Rb2Sb4S7 (P21/c): calculated and measured properties

Volume. Calculations give 28.15 Å³/atom with r²SCAN+rVV10, 27.97 Å³/atom with HSEsol and 29.47 Å³/atom with r2SCAN. In the lab it is 28.39 Å³/atom (diffraction).